DFT results

## Y$_4$S$_5$ (I4/m)
r2SCAN results
width of the clear window above the lowest plasmon: 0.97 eV
width of the hyperbolic range of photon energy: 0.00 eV
chroma C*: 35
lightness L*: 33
redness a*: 34
yellowness b*: -8

## La$_2$Bi$_3$Te$_3$I$_9$ (P31m)
HSE06+D3 results
net magnetic moment: 0.00 μB/atom

## WS4 (Cm)
r²SCAN+rVV10 results
volume: 20.7 Å³/atom

## KHfF$_5$ (C222$_1$)
r²SCAN+rVV10 results
net magnetic moment: 0.00 μB/atom

## ordered LiSn$_{0.5}$Ge$_{0.5}$O$_2$ (Cm)
PBEsol results
largest longitudinal piezoelectric stress coefficient: 0.65 C/m²
largest longitudinal piezoelectric strain coefficient: 8.9 pC/N
largest longitudinal piezoelectric voltage coefficient: 70.2 mV m/N
largest piezoelectric shear coefficient: 21.2 pC/N
hydrostatic piezoelectric coefficient: 3.3 pC/N
largest coupling of a longitudinal thickness vibration: 3.3 %

## RbB2F7 (C2)
r²SCAN, of the electrons alone, at long wavelengths results
birefringence: 0.007
refractive index: 1.354

## Ca$_2$MgCd$_2$ (P4/mbm)
r2SCAN results
density: 3.84 g/cm³
energy above competing phases: 53 meV/atom
cohesive energy: 1.87 eV/atom
states at Fermi level: 0.73 per eV per atom

## KInSe$_2$ (I$\bar{4}$2d)
r2SCAN results
volume: 32.7 Å³/atom
experiment: KInSe2 (C2/c): volume 31.17 Å³/atom (diffraction)